Calculated properties

Q: What does r²SCAN give for CdTl₅Y₆ in Cmmm?
A: The enthalpy of formation is -0.5 eV atom⁻¹.

Measurements on YOF (R-3m) find a formation enthalpy of -1235 kJ/mol (powder, 298 K, oxide melt drop solution calorimetry).
Q: What does r²SCAN give for rhombohedral yttrium oxyfluoride in R-3m?
A: The enthalpy of formation is -4.2 eV atom⁻¹.

Q: What does r²SCAN give for SiC₄N₄H₁₀ in P2₁?
A: The enthalpy of formation is -0.1 eV atom⁻¹.

Task: estimate the r²SCAN+rVV10 result for TaW₇ in P4/mmm.
Answer: enthalpy of formation -0.1 eV atom⁻¹

Q: What does r²SCAN+rVV10 give for NiVTe2 in Pmna?
A: The enthalpy of formation is -0.4 eV atom⁻¹.

Q: What does r²SCAN give for tungsten tetraboride (WB₄) in P6₃/mmc?
A: The enthalpy of formation is -0.2 eV atom⁻¹.

Q: What does HSE06 give for SmBiO4 in I41/a?
A: The enthalpy of formation is -2.0 eV atom⁻¹.

Q: What does PBEsol give for Ga₂MoTi₃ in P-3m1?
A: The enthalpy of formation is -0.5 eV atom⁻¹.

Q: What does r²SCAN+rVV10 give for As₅Ga₄In in Imm2?
A: The enthalpy of formation is -0.4 eV atom⁻¹.

Q: What does r²SCAN give for InRhSc₄ in F-43m?
A: The enthalpy of formation is -0.6 eV atom⁻¹.

Task: estimate the r²SCAN+rVV10 result for AsS₂Sb₂ in C2/m.
Answer: enthalpy of formation -0.2 eV atom⁻¹

Q: What does r²SCAN give for Rb2SrSnTe4 in I-42m?
A: The enthalpy of formation is -1.1 eV atom⁻¹.

Task: estimate the vdW-DF3-opt2 result for Al₅Zn in P-3m1.
Answer: enthalpy of formation 0.0 eV atom⁻¹

Task: estimate the r²SCAN result for Hf₄N₅Zr in R-3m.
Answer: enthalpy of formation -1.9 eV atom⁻¹

Q: What does r²SCAN+U give for Ni11NbO8(BO3)4 in C2/c?
A: The enthalpy of formation is -1.8 eV atom⁻¹.

Task: estimate the r²SCAN result for MgNi2Sb in Fm-3m.
Answer: enthalpy of formation -0.2 eV atom⁻¹

Q: What does r²SCAN give for Au₆Ca₂Ge₃ in P-62m?
A: The enthalpy of formation is -0.4 eV atom⁻¹.

Task: estimate the HSE06 result for Hg2Nb2O7 in Fd-3m.
Answer: enthalpy of formation -1.9 eV atom⁻¹

Q: What does r²SCAN give for Cr₅Si in Cmmm?
A: The enthalpy of formation is -0.1 eV atom⁻¹.

Task: estimate the PBEsol result for AuLi₂Sn in F-43m.
Answer: enthalpy of formation -0.6 eV atom⁻¹

Task: estimate the HSE06 result for La₂O₅Zn₂ in Pnma.
Answer: enthalpy of formation -2.6 eV atom⁻¹

Task: estimate the optB86b-vdW result for BaCaSn in Pnma.
Answer: enthalpy of formation -0.7 eV atom⁻¹

Task: estimate the HSE06 result for CuIn₅S₄Se₄ in C2.
Answer: enthalpy of formation -0.6 eV atom⁻¹

In the lab, AgSbSe2 (Fm-3m) shows a formation enthalpy of -91 kJ/mol (298 K, EMF).
Task: estimate the r²SCAN+rVV10 result for silver antimony selenide (AgSbSe₂) in R-3m.
Answer: enthalpy of formation -0.2 eV atom⁻¹

Task: estimate the HSE06 result for AlO₃Sb in R3m.
Answer: enthalpy of formation -2.1 eV atom⁻¹

Q: What does r²SCAN+U give for MnCr2O8 in P-3?
A: The enthalpy of formation is -1.6 eV atom⁻¹.

Q: What does r²SCAN give for Ag₃Ga₂InSe₆ in I-4?
A: The enthalpy of formation is -0.5 eV atom⁻¹.

Q: What does r²SCAN+rVV10 give for Bi₂Pt₃S₂ in I2₁3?
A: The enthalpy of formation is -0.4 eV atom⁻¹.

Task: estimate the r²SCAN result for ScNbGaC in P-6m2.
Answer: enthalpy of formation -0.7 eV atom⁻¹

Q: What does r²SCAN give for HLaMgSn in P4/nmm?
A: The enthalpy of formation is -0.7 eV atom⁻¹.

Q: What does r²SCANh give for Ba3SrO4 in Pm-3m?
A: The enthalpy of formation is -2.8 eV atom⁻¹.

Q: What does HSEsol give for Cd2ZnSe3 in Imm2?
A: The enthalpy of formation is -0.8 eV atom⁻¹.